Calculated properties

compound & case & expt. & theory & Curie-Weiss temperature by the fit to orders [K] & magnon bandwidth by the fit to orders [meV] & magnon speed by the fit to orders [km/s] \\
\hline
monoclinic Li2MnO3 & transition: Néel & Curie-Weiss temperature = -44 K (from the magnetic susceptibility, on a polycrystal) & r²SCAN+U fit to orders & 34 & 10 & 0.6 \\